DFT (r2SCAN) predicts that monoclinic Sc4SbTeBr4 (P2/m) has a modulus of rigidity of 11 GPa and an elastic modulus (E) of 27 GPa.

hybrid DFT (HSE06) gives Li2MgCrRe2B6P12 (P31m) a theoretical density of 4.69 g/cm³ and a formation energy with respect to competing phases of 92 meV atom⁻¹.

r2SCAN+rVV10 gives trigonal PdRb4 (P-3m1) a formation enthalpy of 0.1 eV/atom.

the Boltzmann equation for a metal (on r2SCAN's electron-phonon coupling, with PBEsol's spin-orbit correction) gives cubic Be2PtPd (Fm-3m) (spin-orbit: if heavy) a ρ_ph(300 K) of 8.46 micro-ohm cm, a r2SCAN electron-phonon resistivity at 300 K in the lowest-resistivity direction, including any SOC correction of 8.46 micro-ohm cm, a r2SCAN electrical resistivity anisotropy ratio (max/min, including any SOC correction) of 1.00, an electronic mean free path ℓ at T = 300 K from r²SCAN, with any spin–orbit coupling correction included of 17.2 nm, a r2SCAN Drude scattering time τ of electrons at 300 K, including any SOC correction of 12.9 fs and a ρ(300 K) for 8 nm × 8 nm wire (r2SCAN, SOC-corrected where applicable) of 25.3 micro-ohm cm.

hybrid DFT (HSE06) gives BaCu3Sn4O12 (Im-3) (temperature: 300) a 4ph share of the total scattering rate of heat-carrying phonons at 300 K (HSE06 phonon BTE) of 2.7 %.

DFT (r2SCAN) gives orthorhombic Mg2Si5O12 (Pmma) a calculated minimum direct band gap of 5.73 eV.

DFT (r2SCAN) gives tetragonal Al2HgGeAs4 (I-42m) (temperature: 300) a c-axis lattice thermal conductivity at 300 K from the Boltzmann transport equation with r2SCAN of 5.46 W/m-K.

DFT (PBEsol) gives trigonal Al7Ge2Si5Se6 (P3m1) a magnetic moment per atom of 0.0 Bohr magnetons per atom.

phonons alone in r2SCAN, at 300 K predicts that orthorhombic Sc3SiSe2 (Immm) (spin-orbit: if heavy) has a ρ_ph(300 K) of 19.15 micro-ohm cm and an electronic mean free path ℓ at T = 300 K from r²SCAN, with any spin–orbit coupling correction included of 10.5 nm.

MPB, on r2SCAN with the gap of HSE06 gives tetragonal GaIr2Ta2As (I-42d) a minimum pitch between two waveguides at 1550 nm of 803 nm.

DFT (r2SCAN) predicts that K3Mo4O12 (Im-3m) has a ΔR between polarizations at 633 nm of 0 points, a ⟨ε_2^inter⟩ (λ = 800–2500 nm) of 0.6, a ⟨σ_abs⟩/V over the 700–1350 nm band for a small sphere in H₂O of 43.8 μm² per μm³ and a ⟨σ_abs⟩/V over the 400–700 nm band for a small sphere in H₂O of 3.3 μm² per μm³.

r2SCAN, with independent particles gives monoclinic diniobium trioxide (Nb2O3) (C2/c) a film extinction coefficient at 193 nm of 0.80, a n_film(193 nm) of 2.27 and a thickness for OD 3 at 193 nm of 129 nm.

r2SCAN+rVV10 gives CdZnS2 (P-4m2) a theoretical density of 4.56 g/cm³, a formation energy with respect to competing phases of 18 meV atom⁻¹ and a cohesive energy E_c of 3.15 eV/atom.

Boltzmann equation in r2SCAN+rVV10 gives KAu3SnSi2Te6 (R3) an average relative linewidth ⟨Γ/ω⟩ at 300 K from the r2SCAN phonon Boltzmann equation of 36.13 %.

r2SCAN+rVV10 predicts that hexagonal selenious anhydride (SeO2) (P63/m) (window: 120 400) has a Raman scattering efficiency of the strongest peak in the 120–400 cm⁻¹ range of 304.6 10⁻⁹ per cm and steradian, a Raman efficiency summed over all non-longitudinal modes between 120 and 400 cm⁻¹ of 876.7 10⁻⁹ per cm and steradian, a Raman area ratio A_peak/A_total (strongest peak within 120–400 cm⁻¹ over full spectrum) of 14 % and an ω_max(Γ) without LO-TO splitting of 955 cm-1.

hybrid DFT (HSE06) gives AlAsO4 (Cmmm) a calculated minimum direct band gap of 3.74 eV, a calculated E_g^SOC of 3.74 eV, a theoretical density of 5.16 g/cm³ and a formation energy with respect to competing phases of 58 meV atom⁻¹. As measured, AlAsO4 (alarsite, P3121) has a density of 3.32 g/cm³.

r2SCAN+rVV10 predicts that tetragonal ordered Ga0.5Al0.5Bi (I-42d) has a theoretical density of 6.73 g/cm³, a formation energy with respect to competing phases of 20 meV atom⁻¹, a cohesive energy E_c of 2.94 eV/atom and a N(E_F) of 0.00 per eV per atom.

hybrid DFT (HSE06) gives vysotskite (PdS) (P42/m) a volume of 17 Å³/atom. As measured, it has a volume of 17.07 Å³/atom (diffraction).

DFT (r2SCAN) predicts that orthorhombic WCrNi2O8 (Pmmn) has a formation enthalpy of -1.8 eV/atom.

PBEsol+U, of the electrons alone, at long wavelengths predicts that rhombohedral manganese hexafluorozirconate (MnZrF6) (R-3) (remark: relaxed again into space group Fm-3m, with a volume 22% larger than its try's) has an optical anisotropy Δn of 0.000 and a refractive index n of 1.467.

r2SCAN+rVV10 gives the (101) surface of tetragonal Hg2GeTe4 (I-4) (remark: may be polar) a surface energy of 0.4 J m⁻².

DFT (r2SCAN) gives orthorhombic Os2Pa (Cmc21) a modulus of rigidity of 56 GPa and an elastic modulus (E) of 157 GPa.

r2SCAN+rVV10 predicts that cinnabar-type mercury(II) selenide (P3121) has a K_0 of 25 GPa. When HgSe (F-43m) is measured, the bulk modulus is 50 GPa.

DFT (r2SCAN) gives rhombohedral MoV7Nb3Zr (R3m) a volume of 16 Å³/atom.